Simulation summary

formula	symmetry	system	functional	atomic volume [Å^3/atom]	measured
Th2BiN2	I4/mmm	under an applied pressure of 4 GPa	SCAN	22.0	Th2BiN2 (I4/mmm) at ambient pressure: volume 22.62 Å³/atom (diffraction)
InGaO3	Cm	-3% biaxial strain in the (100) plane	MACE-MPA-0 (machine-learned potential)	12.4	unstrained InGaO3 (P63/mmc): volume 11.42 Å³/atom (diffraction)
LiMoP2O8	P21/c	under uniaxial strain of -3% in the [100] direction	DFT-PBE	12.3	-
Cs2FCl	R-3m	-1.2% biaxial strain in the (0001) plane	SevenNet-0 (machine-learned potential)	35.1	-
YSc4In2N7	Cm	under uniaxial strain of +2.4% in the [010] direction	MACE-MPA-0+D3(BJ) (machine-learned potential)	12.2	-
PdNi3	Cmmm	+0.5% uniaxial strain along [001]	MEAM (force field)	12.2	-
Ba2HfPbO6	P4/mmm	-	PET-OMAD-S+D3(BJ) (machine-learned potential)	14.7	-
LiInSe2	Pna21	-	DFT-PBE	27.1	-
Zn2STe	R3m	-	Stillinger-Weber (force field)	24.3	-
BaPbTi2O6	Imm2	-	DFT-PBE	13.3	-
SnSi6	R3m	-	CHGNet 0.3.0 (machine-learned potential)	22.5	-
LaZnGa	P-6m2	-	SevenNet-0 (machine-learned potential)	23.5	-